Computed values

DFT (r2SCAN) run on AcInSe2 (R-3m) finished: m_e* = 0.74 m₀
SevenNet-0 (machine-learned potential) run on LaTaN2O (Ima2) (remark: doubtful) finished: heat of formation = -2.00 eV per atom
DFT (LDA) run on ZrNbAlC (P-3m1) finished: heat of formation = -0.63 eV per atom
MACE-MPA-0 (machine-learned potential) run on NiAgTe (P4/nmm) finished: K_0 = 63 GPa
rSCAN run on hR24-WB3 (R-3m) finished: volume = 9.1 Å³/atom
GW (G₀W₀@HSE06) run on TeO3 (R-3c) finished: theoretical bandgap energy = 3.84 eV [observed: band gap = 3.25 eV (VF3-type rhombohedral (phase I, beta-TeO3), powder)]
PBEsol+D3(BJ) run on Ga2Al2BAs5 (R3m), +1.5% (10-10) biaxial strain, out-of-plane dimension fixed (remark: doubtful: the gap is so narrow that the bands may be crossed or inverted) finished: theoretical bandgap energy = 0.10 eV
DFT (r2SCAN) run on CaZnBr2 (R-3m) finished: lowest q = 0 optical phonon frequency ν_opt (minus sign if imaginary) = 18.00 cm-1, ⟨ε_∞⟩ = 3.428, long-wavelength index of refraction (isotropic average) = 1.851, birefringence (n_e − n_o) = -0.112
vdW-DF-C09 run on InGaPAs (Pmm2), -2.4% uniaxial strain along [001] finished: volume = 24.4 Å³/atom
SevenNet-l3i5 (machine-learned potential) run on MnPtNi4 (Cmmm), uniaxial [100] strain of -0.75% finished: lowest q = 0 optical phonon frequency ν_opt (minus sign if imaginary) = 116.8 cm-1
DFT (r2SCAN) run on w-boron nitride finished: unit-cell parameter a = 2.544 Å, unit-cell parameter c = 4.208 Å, density ρ = 3.495 g/cm^3, mean nearest-neighbour (NN) spacing = 1.561 Å, distance from nitrogen to the closest atom in its first coordination shell = 1.561 Å, longest N–X distance (X = first-shell neighbor) = 1.576 Å [observed: a = 2.56, c = 4.23 Å (wurtzite), density = 3.52 g/cm³ (wurtzite, powder, X-ray density, X-ray diffraction)]
PET-OMat-S (machine-learned potential) run on HgGa2SeTe3 (P1) (remark: without LO-TO splitting) finished: highest phonon wavenumber at q = 0 (without LO–TO splitting) = 216 cm-1
DFT-PBEsol run on alpha-germanium(IV) nitride, uniaxial [11-20] strain of -2.4% (remark: doubtful: two programs disagree under PBEsol) finished: elastic strain energy = 5.311 meV atom⁻¹
GFN1-xTB (tight binding) run on GaAlPAs (R3m), uniaxial [0001] strain of -3% finished: volume = 21.8 Å³/atom
PBEsol0 run on monoclinic nickel(II) tungstate, +1% isotropic strain within the (001) plane (remark: not the ground state) finished: theoretical bandgap energy = 4.26 eV [observed: unstrained NiWO4 (wolframite, P2/c): band gap = 2.97 eV]
hybrid DFT (HSE06) run on PbLaAgSeTe2 (Cmcm) finished: theoretical direct gap E_g,dir = 1.765 eV